Task: estimate the r2SCAN result for SrAlGeH (P3m1, No. 156).
Answer: mass density 4.03 g cm⁻³, signed distance to the hull of all other phases (positive above) -61 meV per atom and E_coh 3.52 eV per atom

Task: estimate the r2SCAN result for L10 VIr (P4/mmm, No. 123).
Answer: magnetic moment 0.00 μB/atom

Q: What does HSE06 give for BaSrLa4Be2O10 (P21, No. 4)?
A: The calculated energy band gap is 5.29 eV.

Task: estimate the r2SCAN result for Nb2PdSn (Immm).
Answer: bulk modulus K 174 GPa

Task: estimate the r2SCAN result for a neutral Zn vacancy in ErRh3Zn2 (P-3m1) (Zn-rich).
Answer: formation enthalpy 2.22 eV

Task: estimate the r2SCAN+rVV10 result for In2SnTe (Cmcm, No. 63).
Answer: formation enthalpy -0.07 eV per atom

Q: What does r2SCAN+rVV10 give for interstitial Li (Li(i)) in Cd3Zn2TeSe4 (Imm2, No. 44) (remark: may include the filling of a band)?
A: The single-atom lithium binding energy in the host is 0.13 eV and the insertion voltage for a single Li atom is 0.13 V.

Task: estimate the RPBE result for Ba3AlSb3(001) surface (Cmce, No. 64).
Answer: E_ads(C) from RPBE 4.35 eV

Task: estimate the RPA on RPBE's orbitals, for r2SCAN's lowest face result for CrB-type calcium monosilicide.
Answer: RPA surface energy 0.67 J/m²

Task: estimate the r2SCAN+rVV10 result for Sr3In8Sn3 (Cm).
Answer: mass density 6.35 g cm⁻³, signed distance to the hull of all other phases (positive above) 30 meV per atom, E_coh 3.07 eV per atom and N(EF) 0.40 per eV per atom

Task: estimate the r2SCAN+rVV10 result for VZn6 (R-3, No. 148).
Answer: V/N 14.2 Å3/atom

Q: What does r2SCAN give for Sr17CaCu18P18(11-21) surface (P-3m1, No. 164)?
A: The surface formation energy is 0.99 J/m².

Q: What does r2SCAN give for Hf2Te (P63/mmc, No. 194) (remark: with most of the surface rearranged)?
A: The particle elongation (Gibbs–Wulff construction) is 1, the flatness of the equilibrium crystal shape is 1.03, the fractional area of the dominant set of symmetry-equivalent faces on the Wulff polyhedron is 34 %, the ⟨γ⟩_Wulff is 1.189 J/m², the ΔEf (5 nm particle) is -0.275 eV per atom and the ECS sphericity is 0.95.

Q: What does the study of a defect (r2SCAN, against HSE06's band edges) give for interstitial Mg (Mg(i)) in wurtzite-stannite Cu2CdSiSe4?
A: The defect formation energy at mid-gap under the most favorable growth conditions is 2.63 eV and the interstitial E_f at EF = Eg/2 (elemental chemical potential) is 0.27 eV.

Q: What does DD-r2SCANH with spin-orbit coupling give for barium zinc oxysulfide (BaZnOS) (Cmcm, No. 63)?
A: The calculated energy band gap is 4.05 eV.
In the lab, it shows a band gap of 3.9 eV (powder, diffuse reflectance).

Task: estimate the r2SCAN+rVV10 result for Pb2Mn3O8 (C2/m, No. 12).
Answer: V/N 12.8 Å3/atom